Calculated properties

## CaPtP (space group Pmc2_1), (110)-oriented surface, 11.5 Å thick film
r2SCAN results
remark: doubtful: the gap is so narrow that the bands may be crossed or inverted
computed band gap: 0.06 eV

## V3Te2 (space group I4/mmm), isolated sheet, 2 monolayers
HISS+SOC results
computed band gap: 0.00 eV

## AgBS2 (space group C2/c)
PBEsol+D3(BJ) results
computed band gap: 1.48 eV

## vacancy-ordered double perovskite rubidium hexachlorostannate (space group Fm-3m)
GW (G₀W₀@PBEsol) results
computed band gap: 5.01 eV
lab value: optical gap = 4.42 eV (powder, diffuse reflectance)

## YGa6 (space group P4/nbm), (101) surface, 4.6 Å film
HISS results
computed band gap: 0.00 eV

## Ag2HgGeTeS3 (space group P1)
PBE0 results
computed band gap: 1.98 eV

## rock-salt strontium polonide, (001)-oriented surface, 16.9 Å thick film
v2-sregTM results
computed band gap: 1.82 eV

## Sr2ZnGa2 (space group C2/m), (010)-oriented surface, 7.1 Å thick film
HSE06 results
computed band gap: 0.00 eV

## CsCN5O2 (space group Cc)
r2SCAN results
computed band gap: 3.13 eV

## CuTiGe (space group I4/mmm), (001)-oriented surface, 13.0 Å thick film
r2SCAN results
computed band gap: 0.00 eV

## Hf3Ru2Pd, (101) film, about 12 Å thick ({310} on the underlying cubic axes), with Co for the outermost Ru
HSE12s results
computed band gap: 0.00 eV

## TiTaNiAu (space group P4mm), (110)-oriented surface, 6.7 Å thick film
HISS results
computed band gap: 0.00 eV

## Ti2IrSi2 (space group P4/mbm), (100)-oriented surface, 6.1 Å thick film
HSE06 results
computed band gap: 0.00 eV

## CdHg4S5 (space group Cm)
HSEsol results
computed band gap: 0.57 eV

## In4AlSb5 (space group I-4m2)
HISS results
computed band gap: 0.97 eV

## Ti3Cr2N5 (space group Immm), (001)-oriented surface, 14.6 Å thick film
r2SCAN results
computed band gap: 0.00 eV

## AgAuCl4 (space group C2/c)
TASK results
computed band gap: 1.14 eV

## HgZn2S2Se (space group P3m1), (11-20)-oriented surface, 6.0 Å thick film
r2SCAN results
computed band gap: 1.95 eV

## TiSn3S3Se5 (space group Pm), sheet, 2 layers
HSE06+D3 results
computed band gap: 0.84 eV

## Ag2SnTe3 (space group Cmc2_1), (100)-oriented surface, 20.2 Å thick film
HSE06 results
computed band gap: 0.96 eV
lab value: bulk Ag2SnTe3 (phase not stated): band gap = 0.08 eV (thermal gap, transport)

## Nb2Au (space group P4/nmm)
optPBE-vdW results
computed band gap: 0.00 eV

## Y3IrO (space group Cmcm), (100) surface, 5.5 Å film
HSE06 results
computed band gap: 0.00 eV

## Ca5Au4Ge (space group P4/mmm), (110)-oriented surface, 7.5 Å thick film
PBEsol results
computed band gap: 0.00 eV

## CaCu3Ge4O12 (space group Im-3)
HSE06 results
computed band gap: 3.90 eV

## Ga2AsSb (space group P2_1), (100)-oriented surface, 11.4 Å thick film
r2SCAN+D3(BJ) results
computed band gap: 0.00 eV
lab value: bulk GaAs0.5Sb0.5 (alloy, F-43m): band gap = 0.81 eV

## TiPd4 (space group I4/m)
r2SCAN-L results
computed band gap: 0.00 eV

## Cu3BiS4 (space group Pmn21)
r2SCAN results
computed band gap: 0.00 eV

## Nb2TeS2 (space group Cm)
r2SCAN results
computed band gap: 0.00 eV

## Zn3CdTa2N6 (space group C2)
DD-r2SCANH results
computed band gap: 2.66 eV

## ramsdellite-type titania, (100)-oriented surface, 4.7 Å thick film
HSE06 results
computed band gap: 4.89 eV
lab value: bulk TiO2 (phase not stated): band gap = 3.2 eV (pure)

## CsYbI3 (space group Pnma)
HSE12 results
remark: 4f levels left out
computed band gap: 5.23 eV

## BaCaAu2 (space group Fm-3m)
HSE06 results
computed band gap: 0.00 eV